PBE+U gives NiSnNb2O8 (space group #12) (biaxially strained by +1% in the (001) plane) a maximum local spin moment of 1.814 Bohr magnetons.
DFT (r2SCAN) predicts that Li3WCo4O8 (space group C2/m) has a maximum local spin moment of 2.640 Bohr magnetons.
DFT (PBE) predicts that Cr4CAsP (space group P-62m) has a maximum local spin moment of 0.010 Bohr magnetons.
PBE+U gives FeMn2SO7 (space group #8) a maximum local spin moment of 4.400 Bohr magnetons.
In experiments on unstrained MnPd (P4/mmm), the ordered moment is 4.4 μB (for Mn, neutron diffraction). DFT (PBEsol) gives B2 MnPd (space group Pm-3m) (+1% biaxial strain in the (001) plane) (remark: doubtful: the cells may differ in a second way, such as a distortion that only some of them made, so their differences needn't come from the stated change) a maximum local spin moment of 3.756 Bohr magnetons.
As measured, BiFeO3 (R3c) has an ordered moment of 4.11 μB (rhombohedrally distorted perovskite, single crystal, for Fe). WC predicts that rhombohedral BiFeO3 has a maximum local spin moment of 3.642 Bohr magnetons.
DFT (PBE) gives La2Fe4Si3Sb (space group #99) a maximum local spin moment of 0.000 Bohr magnetons.
As measured, Ni3TeO6 (R3) has an ordered moment of 2.03 μB (for Ni, neutron powder diffraction). DFT (r2SCAN) gives Ni3TeO6 (space group #146) a maximum local spin moment of 1.620 Bohr magnetons.
PBE+U predicts that Mn3Ag4ZnO8 (space group #12) has a maximum local spin moment of 3.920 Bohr magnetons.
PBE+U gives Ag2Mn2B2O7 (space group P-31c) a maximum local spin moment of 4.200 Bohr magnetons.
PBE+U gives CdCrV3O10 (space group C2/m) a maximum local spin moment of 2.860 Bohr magnetons.
DFT (LDA) predicts that LiFeNbO4 (space group #74) (ε = +2.4% along [100], all other strain components zero) has a maximum local spin moment of 3.358 Bohr magnetons, a strain energy of 2.687 meV/atom and a uniaxial stress (+ tensile, − compressive) of 3.537 GPa.
hybrid DFT (HSE06) predicts that GdAuSn (space group F-43m) has a maximum local spin moment of 6.902 Bohr magnetons.
When CoCl2 (R-3m) is measured, the ordered moment is 3.15 μB (for Co, 4.2 K). DFT (LDA) predicts that CdCl2-type CoCl2 has a maximum local spin moment of 2.402 Bohr magnetons.
DFT (PBE) gives CaFe2AlC3 (space group #194) a maximum local spin moment of 0.000 Bohr magnetons.
Experimentally, unstrained FePS3 (monoclinic layered, C2/m) has an ordered moment of 4.52 μB (single crystal, for Fe, 2 K, single-crystal neutron diffraction). rVV10 predicts that FePS3 (space group #12) (biaxially strained by +0.75% in the (001) plane) has a maximum local spin moment of 3.316 Bohr magnetons, a strain energy of 1.017 meV/atom and a mean in-plane normal stress in the tension-positive convention of 1.056 GPa.
DFT (r2SCAN) gives K2Ni3ZrF12 (space group #166) a maximum local spin moment of 1.760 Bohr magnetons.
DFT (r2SCAN) predicts that CrMnFe2O6 (space group #11) has a maximum local spin moment of 4.010 Bohr magnetons.
PBE+U gives Cs2LiFe3F12 (space group #12) a maximum local spin moment of 4.420 Bohr magnetons.
DFT (PBEsol) gives Fe2CoNi (space group #51) a maximum local spin moment of 2.471 Bohr magnetons.
As measured, CuMnO2 (P-1) has an ordered moment of 3.05 μB (triclinic, magnetically ordered, powder, for Mn, earlier neutron diffraction). DFT (LDA) gives CuMnO2 (space group #2) a maximum local spin moment of 3.338 Bohr magnetons.
As measured, unstrained Tm (hexagonal, P63/mmc) has an ordered moment of 7 μB (for Tm, neutron diffraction). DFT (PBE) predicts that hcp Tm (biaxially strained by +1.5% in the (0001) plane) has a maximum local spin moment of 1.212 Bohr magnetons.
DFT (PBEsol) predicts that a nanosheet of Ge2WCrTe6 (biaxial in-plane strain ε = +2.4%) has a maximum local spin moment of 2.858 Bohr magnetons and a mean in-plane 2D stress (positive = tensile) of 1.091 N/m.
DFT (r2SCAN) predicts that Mg3MnO4 (space group #12) (under uniaxial strain of +1.5% in the [001] direction) has a maximum local spin moment of 4.174 Bohr magnetons.